Simulation summary

| Crystal | Symmetry | Functional | Theoretical minimum direct band gap [eV] | experiment |
|---|---|---|---|---|
| NiMoO4 | Cmcm | r²SCAN+U | 3.73 | NiMoO4 (C2/m): smallest direct gap 2.99 eV (single crystal, 295 K, optical absorption) |